| Formula | Symmetry | System | observed | Method | Volume [Å³/atom] |
|---|---|---|---|---|---|
| Y3InN4 | R-3m | -0.8% uniaxial strain along [0001] | - | PBEsol | 13.8 |
| cubic K2 Nb1 O6 Ta1 | Fm-3m, #225 | - | - | RPBE | 13.3 |
| monoclinic Ge1 Mg2 N4 Sn1 | Pc, #7 | under uniaxial strain of +2% in the [001] direction | - | PBEsol | 12.9 |
| Fe5B2P | I4/mcm | +3% biaxial strain in the (001) plane | unstrained Fe5B2P (I4/mcm): volume 9.70 Å³/atom (diffraction) | PET-OMat-S (machine-learned potential) | 9.8 |
| cubic Fe1 O6 Sr2 Ti1 | Fm-3m, #225 | - | - | PBEsol | 11.1 |
| monoclinic Ge2 O10 Si3 | C2, #5 | - | - | rigid-ion Morse (force field) | 23.8 |
| orthorhombic sodium lanthanum titanate (NaLaTi<sub>2</sub>O<sub>6</sub>) | Amm2, #38 | -1.2% (010) biaxial strain | - | SevenNet-0+D3(BJ) (machine-learned potential) | 11.6 |
| trigonal Fe1 Ni1 Pt1 | P3m1, #156 | -2% (0001) biaxial strain | - | EAM (force field) | 11.8 |
| Ru2Co3Ag5 | P-6m2 | - | - | SevenNet-0 (machine-learned potential) | 15.2 |
| MgZnSi2N4 | P21 | -4.5% uniaxial strain along [001] | - | MACE-MPA-0 (machine-learned potential) | 10.5 |
| orthorhombic O8 Ti3 Zr1 | C222, #21 | - | - | GFN1-xTB (tight binding) | 10.8 |
| LaTaO4 | Cmmm | - | LaTaO4 (Cmc21): volume 13.70 Å³/atom (diffraction) | r²SCAN | 14.8 |
| gallium monophosphide (GaP) | - | - | volume 20.24 Å³/atom (diffraction) | PBE | 21.0 |
| Mg2CdZnO4 | P3m1 | at 3 GPa | - | PET-MAD-S 1.6 (machine-learned potential) | 12.5 |
| orthorhombic Ga1 In1 N4 Sc2 | Pmm2, #25 | +0.5% (001) biaxial strain | - | PET-OMAD-S (machine-learned potential) | 11.2 |
| trigonal As1 Cd2 Cl1 | P3m1, #156 | - | - | optB86b-vdW | 29.5 |